Q: What does r²SCAN give for the Ni-Zn compound NiZn₃ (space group I4/mmm)?
A: The shortest Ni–Zn bond length is 2.59 Å and the minimum Zn–Zn interatomic distance is 2.60 Å.

Q: What does r²SCAN give for ScHfZr₄Ge₄ (scandium hafnium zirconium germanide) (space group P4/m)?
A: The average Bader charge of Sc is 1.33 e, the average Bader charge of Hf is 0.86 e, the average Bader charge of Zr is 1.17 e and the average Bader charge of Ge is -1.71 e.

Task: estimate the r²SCAN result for the Zr-Ti-W compound ZrTiW (space group Imma).
Answer: stiffness matrix element C11 280 GPa, stiffness matrix element C12 97.9 GPa, stiffness matrix element C13 139 GPa, stiffness matrix element C22 208 GPa, stiffness matrix element C23 123 GPa and stiffness matrix element C33 201 GPa

When V (Im-3m) is measured, the volume is 13.73 Å³/atom (diffraction).
Task: estimate the r²SCAN result for V (vanadium) (space group Fd3̄m).
Answer: mean atomic volume 13.8 Å³/atom

Task: estimate the r²SCAN+rVV10 result for Er₇FeI₁₂ (erbium iron iodide) (space group R3̄).
Answer: in-plane (ab) electron effective mass 5.8 m_0 and effective mass of electrons along the crystallographic c axis 2.5 m_0

Q: What does r²SCAN+U give for NaCrW₂O₈ (sodium chromium tungsten oxide) (space group P2/c)?
A: The principal EFG component Vzz at the Na site is -0.77 ×10²¹ V/m², the asymmetry parameter of the electric field gradient at Na is 0.04, the Na quadrupolar coupling constant CQ (absolute value) is 1.92 MHz, the highest nuclear quadrupole resonance frequency of sodium is 0.962 MHz, the principal EFG component Vzz at the Cr site is 0.47 ×10²¹ V/m² and the asymmetry parameter of the electric field gradient at Cr is 0.40.

Task: estimate the r²SCAN result for SrZn2Ge2 (space group C2/m).
Answer: Fermi-level density of states 0.093 per eV per atom

Task: estimate the r²SCAN result for Tb₃Ni₇B₂ (terbium nickel boride) (space group P6₃/mmc).
Answer: enthalpy of formation -0.51 eV atom⁻¹